Calculated properties

Mg5Cd2O7 in #12 by HSE03 -> calculated energy band gap 2.94 eV
InGaN2 in P3m1, +1.5% biaxial strain in the (11-20) plane by PBE0 -> calculated energy band gap 1.63 eV [expt.: In0.5Ga0.5N (alloy, wurtzite, P63mc): band gap 1.75 eV (film, 295 K, optical absorption)]
HfSnO4 in #123, at 12 GPa by GW (G₀W₀@LDA) -> calculated energy band gap 2.47 eV
cubic ruthenium ditelluride by HSE03 -> calculated energy band gap 0.59 eV [expt.: band gap 0.39 eV (single crystal, optical absorption)]
Ga2AlAs3 in #44, -1% biaxial strain in the (001) plane by HSE06@PBE -> calculated energy band gap 1.78 eV
PdNiAs in P-62m, +3.6% uniaxial strain along [11-20] by rSCAN -> calculated energy band gap 0.00 eV
cubic perovskite rubidium lead triiodide by HSE06 -> calculated energy band gap 1.86 eV
tantalum(V) oxide (Ta2O5) in #65, -1.5% uniaxial strain along [010] by PBEsol -> calculated energy band gap 2.05 eV [expt.: unstrained Ta2O5 (phase not stated): band gap 4.0 eV]
InB2As3 in #187 by PBE+D3(BJ) -> calculated energy band gap 0.00 eV
Al2PAs in R3m, +1% uniaxial strain along [0001], other dimensions held by GW (G₀W₀@PBE) -> calculated energy band gap 2.03 eV
antimony(III) selenide (Sb2Se3) in #62, +1% uniaxial strain along [010] by PBE+D3(BJ) -> calculated energy band gap 0.77 eV [expt.: unstrained Sb2Se3 (orthorhombic, Pnma): band gap 1.2 eV (0 K, approximate)]
Cs2LiInCl6 in Fm-3m by GW (G₀W₀@PBE) -> calculated energy band gap 5.11 eV
nickel titanium (TiNi) in #187 by PBE -> calculated energy band gap 0.00 eV [expt.: TiNi (austenite, Pm-3m): band gap 0 eV (metallic, no gap)]
ordered In0.75Ga0.25N in #156, +0.5% biaxial strain in the (0001) plane by PBE -> calculated energy band gap 0.00 eV
ZrTe2I2, sheet by HSE06 -> calculated energy band gap 1.75 eV
Zr3SiO8 in P4/mmm by LDA -> calculated energy band gap 0.69 eV